BaPtSi3 [I4mm], -4.5% biaxial strain in the (001) plane | PBEsol | density of states within about 0.2 eV of the Fermi energy: 0.272 states/eV per atom | strain energy: 50.72 meV/atom | mean biaxial stress (tension positive): -9.818 GPa
HfSn2SiO8 [Pmmn] | HSE06 | mean atomic volume: 11.0 Å³ per atom
SrTeWO6 [P3], at the lattice parameters of BaTeWO6 | PET-OMat-S (machine-learned potential) | Hill shear modulus: 20.60 GPa | Young's modulus E in the Hill approximation: 52.10 GPa | C11: 99.39 GPa | C12: 41.87 GPa | C13: 8.90 GPa | C33: 48.49 GPa
ordered Sr0.5Ba0.5O2 [C2/m] | AM05 | Hill shear modulus: 36.79 GPa | Young's modulus E in the Hill approximation: 95.40 GPa | Poisson's ratio (Voigt–Reuss–Hill average): 0.297 | v_L (polycrystal): 4.901 km s⁻¹ | transverse sound velocity v_t of the polycrystalline aggregate: 2.635 km s⁻¹
SrCuCrS3 [Cmcm], spins up-up-down | SCAN0 | calculated E_g: 2.26 eV
CaPd3B [Pm-3m] | PBEsol+U | mean atomic volume: 15.3 Å³ per atom
ordered Si0.5Ge0.5O2 [Cmmm] | PBEsol | mean atomic volume: 8.6 Å³ per atom
ordered Hf0.5Zr0.5SiO4 [Cm] | PBEsol | calculated lowest direct bandgap: 4.470 eV
ordered VZrSe3.5Te0.5 [Pm] | HSE06+D3(BJ) | calculated E_g: 0.00 eV
Co2Cu5Al [R-3m], uniaxial [0001] strain of +0.75% | PBEsol+DMFT | long-time d-shell moment in the paramagnet (maximum over sites): 0.967 μ_B | largest instantaneous d-shell moment m_inst: 1.645 μ_B | quasiparticle mass enhancement: 2.570
Fe4N3 [I4/mmm] | SevenNet-l3i5 (machine-learned potential) | lowest optical phonon frequency at Γ (imaginary shown as negative): -108.7 cm⁻¹
AgCo4Ni3 [P3m1] | PBEsol | C13: 116.6 GPa | C33: 373.0 GPa | C44: 62.40 GPa | maximum spin magnetic moment on a single atom: 1.715 μ_B | Poisson's ratio (Voigt–Reuss–Hill average): 0.320 | v_L (polycrystal): 5.811 km s⁻¹
RePd2Co [I4/mmm] | LDA | C13: 232.3 GPa | C33: 442.7 GPa | C44: 179.3 GPa | Poisson's ratio (Voigt–Reuss–Hill average): 0.310 | v_L (polycrystal): 5.709 km s⁻¹ | transverse sound velocity v_t of the polycrystalline aggregate: 2.994 km s⁻¹
Ti2CuAl [Pmmm], (001)-plane biaxial strain: +3% | PBEsol | density of states within about 0.2 eV of the Fermi energy: 0.836 states/eV per atom | strain energy: 18.08 meV/atom | mean biaxial stress (tension positive): 6.530 GPa
PtSn4 [Ccce], uniaxial [100] strain of -0.5% | HSE06 | mean atomic volume: 23.6 Å³ per atom; vs observed: unstrained PtSn4 (Ccce): volume = 23.39 Å³/atom (diffraction)
CuFePb [P4/nmm] | PET-OMat-S (machine-learned potential) | Hill shear modulus: 27.61 GPa | Young's modulus E in the Hill approximation: 73.38 GPa | C11: 107.8 GPa | C12: 86.46 GPa | C13: 49.24 GPa | C33: 82.28 GPa